First-principles data

Task: estimate the PBEsol result for Zr3VC3N (R3m) (remark: without LO-TO splitting).
Answer: highest Γ-point phonon frequency 662 1/cm

Task: estimate the PBEsol result for EuMg5 (F-43m).
Answer: spin polarisation near the Fermi level 40.82 %, largest atomic spin magnetic moment 6.955 μB and relative total energy (P6/mmm phase taken as zero) 6.98 meV per atom

Task: estimate the PBEsol result for Ta2Co3Al3 (P4mm).
Answer: DOS within ~0.2 eV of EF 0.672 states/eV per atom

Q: What does r2SCAN+D3(BJ) give for ordered TiCl1.5Br1.5 (Amm2) (+3% biaxial strain in the (010) plane)?
A: The strong-absorption onset (α = 10 μm⁻¹) is 1.294 eV, the reflectance at 589 nm is 12.31 %, the refractive index n (λ = 589 nm) is 2.028, the refractive index n (λ = 193 nm) is 1.522 and the extinction coefficient at 193 nm is 1.018.

Task: estimate the PBEsol+U result for LaMnSbO6 (P312) (at 9 GPa).
Answer: magnetic moment 0.33 μ_B/atom

Task: estimate the r2SCAN+rVV10 result for TiMo3Se2Te6 (P3m1).
Answer: formation enthalpy -0.51 eV per atom

Q: What does HSE06 give for ordered In0.125Ga0.125Al0.75As (Cm)?
A: The average nearest-neighbor distance at the 4-coordinate As site is 2.481 Å.

Task: estimate the r²SCAN result for Cd3GeS3Te (Amm2) (on the lattice of Cd3SnS3Te).
Answer: mean nearest-neighbour (NN) spacing 2.648 Å and average nearest-neighbor distance at the 6-coordinate Ge site 2.901 Å

Task: estimate the r²SCAN result for LiLuNiPb (F-43m) (+1.5% biaxial strain in the (001) plane, other dimensions held).
Answer: harmonic mean of the directional hole effective masses 0.207 mₑ, strain energy Es 4.615 meV per atom and half-trace of the in-plane stress tensor (compression negative) 2.744 GPa

Task: estimate the PBEsol result for BaNi3O4 (Cmmm) (remark: not the ground state).
Answer: atomic volume 14.3 Å³ per atom

Q: What does BEEF-vdW give for NaAc2FeSe6 (Fm-3m)?
A: The DOS within ~0.2 eV of EF is 0.816 states/eV per atom and the largest atomic spin magnetic moment is 2.045 μB.

Task: estimate the TM result for ordered InAs0.2Sb0.8 (R-3m) (at 6 GPa).
Answer: DOS within ~0.2 eV of EF 0.570 states/eV per atom

Task: estimate the PBEsol result for Cd2SnS3 (P-3m1).
Answer: bulk modulus 76 GPa

Task: estimate the MACE-MPA-0 (machine-learned potential) result for CsReCl6 (R-3m) (remark: without LO-TO splitting).
Answer: highest Γ-point phonon frequency 347 1/cm

Task: estimate the PBEsol+DMFT result for Ta15Ru (Pm-3m).
Answer: calculated band gap 0.00 eV

Task: estimate the HSE06+D3(BJ) result for alpha-oxygen (C2/m) (started as C2/m).
Answer: atomic volume 18.7 Å³ per atom

Q: What does r2SCAN-L give for In6N3PAs2 (P3m1) (P3m1 order with 17% unlike pairs) (remark: doubtful: it includes the strain energy of another functional's geometry)?
A: The energy measured from that of the P3m1 ordering with an unlike-pair fraction of 33% is -10.79 meV per atom.

Q: What does r²SCAN give for Cs2HgSe2 (C2/m) (+2.4% biaxial strain in the (001) plane)?
A: The calculated band gap is 1.93 eV.
When Cs2HgSe2 (Pbam) is measured, the optical gap is 3.0 eV (at an unstated temperature, by diffuse reflectance, on a powder).

Q: What does TASK give for CoNi4Ag3 (Cmmm)?
A: The DOS within ~0.2 eV of EF is 0.851 states/eV per atom, the spin polarisation near the Fermi level is -71.62 % and the largest atomic spin magnetic moment is 2.224 μB.

Q: What does r2SCAN+rVV10 give for CoRu2Sb (Fm-3m) (+3% biaxial strain in the (111) plane)?
A: The magnetic moment is 0.62 μ_B/atom.

Task: estimate the PBEsol result for Hf3FeRh2 (P4/mmm).
Answer: lattice parameter a 3.111 Å, c-axis lattice parameter 10.01 Å, volumetric mass density 13.66 g cm⁻³ and mean nearest-neighbour (NN) spacing 2.744 Å

Task: estimate the BEEF-vdW result for Hf5MoC4N2 (C2/m) (on the lattice of Hf5ZrC4N2).
Answer: DOS within ~0.4 eV of EF 0.274 states/eV per atom

Q: What does HSE12 give for SnHg2ZnTe4 (P-4m2)?
A: The calculated min. direct gap is 1.074 eV.

Task: estimate the PBEsol result for CoPt2Pd3 (R32).
Answer: calculated band gap 0.00 eV

Q: What does PBEsol give for SrVSbO6 (P-1) (P-1 order with 67% unlike pairs)?
A: The CBM effective mass is 2.79 mₑ.

Q: What does SCAN give for PtNiAl2 (I-4m2) (remark: doubtful: it includes the strain energy of another functional's geometry)?
A: The relative total energy (Fm-3m phase taken as zero) is 74.03 meV per atom.

Task: estimate the PET-OMat-S (machine-learned potential) result for Ta5W4 (I4/mmm).
Answer: bulk modulus 226 GPa

Q: What does PBEsol give for PbGa2Te4 (Cccm)?
A: The calculated min. direct gap is 0.703 eV.

Task: estimate the r2SCAN+D3(BJ) result for C7H13ClN2O5 (P21/c) (+2.4% shear strain between [001] and [010]).
Answer: CBM effective mass 3.70 mₑ

Task: estimate the r²SCAN result for Ag2ScInS4 (P2221).
Answer: formation enthalpy -0.94 eV per atom

Q: What does Stillinger-Weber (force field) give for CdZn5Se4Te2 (P31m) (+0.8% biaxial strain in the (0001) plane)?
A: The strain energy Es is 1.373 meV per atom and the half-trace of the in-plane stress tensor (compression negative) is 1.067 GPa.

Q: What does LDA give for Hf3SnS5Se3 (P3m1) (remark: doubtful: it includes the strain energy of another functional's geometry)?
A: The formation enthalpy is -1.31 eV per atom.